DFT results

Zn$_{2}$Ga$_{3}$Al$_{3}$ in #71, (010) facet, 9.9 Å film
functional: DFT-r2SCAN
remark: doubtful
density of states within about 0.2 eV of the Fermi level: 0.353 states/eV per atom

TiAl2 in I41/amd, Hg substituting for Al (next to 6 Al and 6 Ti), 1 in 16
functional: r2SCAN+SOC
density of states within about 0.4 eV of the Fermi level: 0.427 states/eV per atom

Zn$_{5}$Cd$_{3}$Hg$_{2}$Se$_{2}$Te$_{8}$ in #6
functional: Stillinger-Weber (force field)
transverse speed of sound in a polycrystal: 1.823 km/s
elastic Debye temperature: 196.2 K

HgCrF$_{6}$ in #148, neutral interstitial Ar atom (Ar$_{i}$), 32-atom cell
functional: DFT-r2SCAN
largest shift of a host atom: 1.072 Å

La$_{3}$CoGa$_{3}$Sn$_{2}$ in #189
functional: DFT-PBEsol
density of states within about 0.2 eV of the Fermi level: 0.521 states/eV per atom
shear modulus (Hill average): 36.57 GPa
Young's modulus (Hill average): 93.08 GPa
elastic constant C11: 95.81 GPa
elastic constant C12: 49.62 GPa
elastic constant C13: 50.45 GPa

CaRu2O6 in P-31m, (11-20) surface, 7.8 Å film
functional: SCAN+rVV10
calculated band gap: 0.00 eV

BaSrMg$_{4}$ in #216, neutral Ba vacancy (V$_{Ba}$), 24-atom cell, from the pure elements
functional: vdW-DF-cx
remark: doubtful: it includes the strain energy of another functional's geometry
formation energy: 2.36 eV

Ba$_{2}$AuCu in #38, neutral Au vacancy (V$_{Au}$), 24-atom cell
functional: DFT-PBEsol
density of states within about 0.4 eV of the Fermi level: 0.767 states/eV per atom

Mg$_{4}$La$_{2}$PdAu in #38, Cu incorporated on the Au sublattice (Cu$_{Au}$), 1 in 4
functional: AM05
density of states within about 0.4 eV of the Fermi level: 0.626 states/eV per atom

Cu2GaAlO4 in Imm2
functional: DFT-PBEsol
calculated widest gap near the Fermi level: 1.463 eV
calculated gap between filled and empty levels: 1.463 eV
observed: CuAl0.5Ga0.5O2 (alloy, R-3m): band gap 2.84 eV (optical absorption)

HfAgZn, (11-20) film, about 9 Å thick
functional: DFT-HSE06
density of states within about 0.2 eV of the Fermi level: 0.744 states/eV per atom

Ru$_{2}$Ni$_{3}$Cu$_{2}$ in #160, Ag incorporated on the Cu sublattice (Ag$_{Cu}$) (next to 6 Cu and 6 Ni), 25% Ag
functional: r2SCAN+rVV10
density of states within about 0.4 eV of the Fermi level: 1.025 states/eV per atom
spin polarisation near the Fermi level: -37.60 %
largest spin moment on one atom: 0.755 μB